DFT results

| Crystal | Space group | System | measured | Theory | Remark | Result |
|---|---|---|---|---|---|---|
| trigonal ReSSe | P-3m1, no. 164 | -2% biaxial strain in the (0001) plane | - | r2SCAN+rVV10 | - | electronic density of states near the Fermi level (within about 0.2 eV) 0.613 states/eV per atom |
| ErGa2 | P6/mmm | +0.5% biaxial strain in the (10-10) plane | - | SCAN | - | electronic density of states near the Fermi level (within about 0.2 eV) 0.793 states/eV per atom; ⟨vF⟩ 3.611 10⁵ m/s; degree of spin polarisation around EF -55.67 %; largest single-site spin moment (m_max) 2.981 Bohr magnetons |
| tetragonal HfSn3O8 | I-42m, no. 121 | on the lattice of HfZr3O8 | - | GLLB-SC | - | conduction-band effective mass 0.29 m0 |
| tetragonal ordered Cd0.2Hg0.8Se | I-4m2, no. 119 | - | - | PBE | - | cell volume per atom 30.6 Å3/atom |
| monoclinic HfGeSiN4 | Pm, no. 6 | - | - | PET-OMAD-S+D3(BJ) (machine-learned potential) | - | formation energy per atom -0.91 eV atom⁻¹ |
| tetragonal ordered CsCl0.5Br0.5 | P4/mmm, no. 123 | -1.5% biaxial strain in the (001) plane | - | r2SCAN | - | calculated electronic band gap 5.48 eV |
| tetragonal YOCl | P4/nmm, no. 129 | - | - | WC | - | calculated smallest valence-to-conduction band gap at the same k-point 4.742 eV |
| orthorhombic SnGe2N4 | Imma, no. 74 | - | - | PBE | - | length of lattice vector a 6.071 Å; unit cell dimension b 6.116 Å; lattice parameter c 8.591 Å; D_calc 6.664 g/cm3; average nearest-neighbor distance 1.982 Å |
| trigonal LiCaAlF6 | P-31m, no. 162 | - | - | SevenNet-l3i5 (machine-learned potential) | - | total-energy difference E − E(ordered P-31c) 321.4 meV per atom |
| SiC | P-6m2 | - | SiC (cubic, beta, F-43m): formation enthalpy = -65.3 kJ/mol, or -0.338 eV/atom (298.15 K) | PBEsol | - | formation energy per atom 0.96 eV atom⁻¹ |
| trigonal Cu3Al | P-3m1, no. 164 | at 2 GPa | - | LDA | - | cell volume per atom 11.6 Å3/atom |
| tetragonal PbGeTi2O6 | P4/mmm, no. 123 | at 5 GPa | - | PBEsol | - | calculated smallest valence-to-conduction band gap at the same k-point 1.787 eV |
| cubic K2VSbO6 | Fm-3m, no. 225 | at 9 GPa | - | CHGNet 0.3.0 (machine-learned potential) | - | cell volume per atom 11.7 Å3/atom |
| cubic Li3SrAlTe4 | P-43m, no. 215 | -1% biaxial strain in the (001) plane | - | r2SCAN | - | calculated electronic band gap 1.94 eV |
| γ-Sn3N4 | - | - | - | PBEsol | - | isotropic aggregate VS 3.645 km s⁻¹; ΘD (elastic) 510.6 K |
| trigonal Ti2YScO6 | P3m1, no. 156 | at 1.5 GPa | - | PBE | - | volumetric change -1.059 % |
| orthorhombic TiW2NbSi4 | Pmm2, no. 25 | +1% uniaxial strain along [010] | - | r2SCAN | - | cell volume per atom 15.0 Å3/atom |
| ZrS2 | - | ultrathin sheet, +0.75% uniaxial strain along a shortest lattice vector | - | WC | - | valence band maximum below the vacuum level 6.38 eV |
| AlN | - | -1% biaxial strain in the (0001) plane | - | MEAM (force field) | - | strain energy 2.389 meV per atom; average of the two in-plane principal stresses (tension taken as positive) -3.739 GPa |
| tetragonal RbN2 | I4/mmm, no. 139 | -1.5% biaxial strain in the (100) plane | - | r2SCAN | - | cell volume per atom 21.1 Å3/atom |
| tetragonal Nb2MnFe | P4/mmm, no. 123 | on the lattice of V2MnFe | - | vdW-DF-C09 | - | total magnetic moment per atom 0.11 μ_B/atom |
| orthorhombic PtAg2H2 | Immm, no. 71 | +1.5% uniaxial strain along [010] | - | PBEsol | - | cell volume per atom 11.4 Å3/atom |
| 2H-GaS | - | - | volume = 21.57 Å³/atom (diffraction) | PBE+D3(BJ) | - | cell volume per atom 21.8 Å3/atom |
| Cs2SnGeCl6 | P4/mmm | at 8 GPa | - | PBEsol | - | length of lattice vector a 5.042 Å; lattice parameter c 10.05 Å; D_calc 4.356 g/cm3; average nearest-neighbor distance 2.695 Å; mean distance d_avg of the 12 nearest atoms from the Cs site 3.561 Å |
| cubic Cr6CdGe | Pm-3, no. 200 | - | - | PBEsol | - | formation energy per atom 0.20 eV atom⁻¹ |
| FeBi2Se4 | - | ultrathin sheet, +3% biaxial strain in its plane | - | WC | - | electronic density of states near the Fermi level (within about 0.2 eV) 0.553 states/eV per atom; degree of spin polarisation around EF -93.40 %; largest single-site spin moment (m_max) 3.291 Bohr magnetons |
| WReS2Te2 | P-6m2 | - | - | r2SCAN+rVV10 | - | electronic density of states near the Fermi level (within about 0.2 eV) 0.299 states/eV per atom |
| trigonal ZrPt3SSe7 | P3m1, no. 156 | on the lattice of TiPt3SSe7 | - | PBE+D3(BJ) | - | electronic density of states near the Fermi level (within about 0.4 eV) 0.214 states/eV per atom |
| tetragonal W2TeO9 | P4/mmm, no. 123 | - | - | r2SCAN | - | cell volume per atom 13.6 Å3/atom |
| monoclinic BaSeO | Cc, no. 9 | - | - | MACE-MPA-0 (machine-learned potential) | doubtful: it relaxed to a cell whose proportions differ from the given one's by over 8%; without LO-TO splitting | ω_max(Γ) 464 cm^-1 |
| trigonal GeSSe | P3m1, no. 156 | - | - | PET-MAD-S 1.6+D3(BJ) (machine-learned potential) | - | cell volume per atom 21.1 Å3/atom |
| MgZnHf2O6 | Pmc21 | - | - | SevenNet-l3i5+D3(BJ) (machine-learned potential) | - | frequency of the lowest Γ-point optical mode (negative values denote imaginary frequencies) -44.03 cm^-1 |